{"compound": "RbSbF6", "space_group": "R-3", "system": "with the lattice vectors of RbAsF6", "method": "DFT (LDA)", "remark": "doubtful", "hole effective mass (harmonic mean over directions) [m_0]": 3.807}
{"compound": "FeCoNi", "space_group": "I4mm", "method": "MACE-MPA-0 (machine-learned potential)", "lowest zone-centre optic mode frequency (negative when imaginary) [1/cm]": 133.9}
{"compound": "SbFeS3", "space_group": "R3c", "method": "DFT (PBE)", "net magnetization [μB/atom]": 0.00}
{"compound": "Pb2LaVO6", "space_group": "Pmm2", "method": "MACE-MPA-0 (machine-learned potential)", "remark": "without LO-TO splitting", "top zone-centre optical mode [1/cm]": 901}
{"compound": "Cd2Sc2InGaO8", "space_group": "C2/m", "system": "biaxially strained by -3% in the (010) plane", "method": "DFT (PBE)", "unit cell dimension a [Å]": 10.66, "cell length b [Å]": 6.602, "lattice constant c [Å]": 6.207, "calculated density [g/cc]": 5.770, "mean nearest-neighbour (NN) spacing [Å]": 2.087, "minimum distance from O to its nearest neighbors [Å]": 2.032}
{"compound": "MoP", "space_group": "P63/mmc", "method": "DFT (r2SCAN)", "calculated band gap [eV]": 0.00, "expt.": "MoP (P-6m2): band gap 0 eV (a metal, no gap)"}
{"compound": "Na2Mn2PAs", "space_group": "P4mm", "system": "spins ferromagnetic", "method": "DFT (PBEsol)", "mean atomic volume [Å^3/atom]": 16.8}
{"compound": "RbAgO", "space_group": "I4/mmm", "system": "-1.5% biaxial strain in the (100) plane, other dimensions held", "method": "PBE0@PBE", "calculated band gap [eV]": 3.72}
{"compound": "H2MnO2", "space_group": "C2/m", "method": "r2SCAN+rVV10", "net magnetization [μB/atom]": 0.00}
{"compound": "Ge2As2Te5", "space_group": "P-3m1", "system": "+1.5% uniaxial strain along [11-20], other dimensions held", "method": "rev-vdW-DF2", "calculated minimum direct energy gap [eV]": 0.408}
{"compound": "Sc2InN3", "space_group": "Immm", "method": "DFT (PBEsol)", "G_VRH [GPa]": 127.5, "Young's modulus (Voigt–Reuss–Hill average) [GPa]": 315.4, "ν_VRH": 0.237, "longitudinal sound speed in the polycrystalline material [km s⁻¹]": 7.950, "transverse wave speed c_T in a polycrystalline solid [km s⁻¹]": 4.667}
{"compound": "FeNiB2", "space_group": "Amm2", "system": "biaxially strained by +1.2% in the (001) plane", "method": "DFT (PBE)", "net magnetization [μB/atom]": 0.30}
{"compound": "cubic BaTiO3", "space_group": "Pm-3m", "system": "+2.4% biaxial strain in the (110) plane", "method": "DFT (PBE)", "mean atomic volume [Å^3/atom]": 13.4, "expt.": "unstrained BaTiO3 (Pm-3m): volume 12.89 Å³/atom (diffraction)"}
{"compound": "La2YScO6", "space_group": "P3m1", "method": "SevenNet-l3i5 (machine-learned potential)", "C11 [GPa]": 165.7, "C12 [GPa]": 141.6, "C13 [GPa]": 71.10, "C33 [GPa]": 127.6, "C44 [GPa]": 41.32}
{"compound": "VPtSSe3", "space_group": "P3m1", "method": "PBE+D3(BJ)", "mean atomic volume [Å^3/atom]": 19.4}
{"compound": "LiBO2", "space_group": "P21/c", "system": "-2.25% uniaxial strain along [001]", "method": "DFT (PBEsol)", "remark": "doubtful", "hole effective mass (harmonic mean over directions) [m_0]": 2.133}
{"compound": "NbSbF", "space_group": "R3m", "method": "optB88-vdW", "remark": "without LO-TO splitting", "top zone-centre optical mode [1/cm]": 409}
{"compound": "Ni5Co4Pd", "space_group": "P4/m", "method": "MACE-MPA-0 (machine-learned potential)", "C11 [GPa]": 224.9, "C12 [GPa]": 179.2, "C13 [GPa]": 165.2, "C33 [GPa]": 275.4, "C44 [GPa]": 112.2}
{"compound": "In2AlGaO6", "space_group": "Cm", "system": "+3% biaxial strain in the (100) plane", "method": "DFT (PBEsol)", "elastic strain energy [meV/atom]": 10.85, "average in-plane normal stress (+ tensile, − compressive) [GPa]": 5.393}
{"compound": "La2BiO2", "space_group": "I4/mmm", "method": "DFT (PBE)", "remark": "doubtful", "electronic DOS in a window of about ±0.2 eV centered on the Fermi energy [states/eV per atom]": 0.157}
{"compound": "Hf2PtS5Se", "system": "2D form, +2% in-plane uniaxial strain perpendicular to the shortest lattice vector", "method": "DFT (r2SCAN)", "remark": "doubtful", "ionization potential [eV]": 6.24}
{"compound": "Ti4Pt3NiGe4", "space_group": "R3m", "method": "optB88-vdW", "hole effective mass (harmonic mean over directions) [m_0]": 0.811}
{"compound": "cubic perovskite YAlO3", "space_group": "Pm-3m", "system": "under an applied pressure of 5 GPa", "method": "DFT (PBE)", "remark": "without LO-TO splitting", "top zone-centre optical mode [1/cm]": 793}
{"compound": "In2NSb", "space_group": "Cm", "system": "uniaxial strain ε = -1.2% along [100]", "method": "DFT (PBE)", "mean atomic volume [Å^3/atom]": 24.8}
{"compound": "cubic CaZrO3", "method": "DFT (r2SCAN)", "lowest zone-centre optic mode frequency (negative when imaginary) [1/cm]": -172.5}
{"compound": "Cu3Au-type Ni3Mn", "method": "DFT (PBEsol)", "lowest zone-centre optic mode frequency (negative when imaginary) [1/cm]": 220.8}
{"compound": "SnO2", "space_group": "P3221", "method": "MACE-MPA-0 (machine-learned potential)", "remark": "without LO-TO splitting", "top zone-centre optical mode [1/cm]": 664, "expt.": "SnO2 (rutile, P42/mnm): highest zone-centre phonon 782 cm⁻¹ (single crystal, B2g, Raman active)"}
{"compound": "Cd3MgZn2O6", "space_group": "P31m", "system": "uniaxially strained by +1% along [11-20], zero transverse strain", "method": "DFT (PBEsol)", "lowest zone-centre optic mode frequency (negative when imaginary) [1/cm]": 70.52}
{"compound": "CaCN2", "space_group": "R-3m", "system": "+1.5% shear strain between [0001] and [1-100]", "method": "GLLB-SC", "hole effective mass (harmonic mean over directions) [m_0]": 1.275}
{"compound": "PtNi3Ge2Si2", "space_group": "Pm", "system": "-4.5% uniaxial strain along [001]", "method": "PET-OMat-S (machine-learned potential)", "elastic strain energy [meV/atom]": 8.410, "σ (uniaxial, tension positive) [GPa]": -4.427}
{"compound": "AgGaO2", "space_group": "R3m", "method": "rev-vdW-DF2", "remark": "doubtful", "electronic DOS in a window of about ±0.2 eV centered on the Fermi energy [states/eV per atom]": 0.192}
{"compound": "β-ZrNI", "system": "biaxially strained by -1% in the (0001) plane", "method": "r2SCAN+rVV10", "hole effective mass (harmonic mean over directions) [m_0]": 0.600, "elastic strain energy [meV/atom]": 3.126, "average in-plane normal stress (+ tensile, − compressive) [GPa]": -2.296}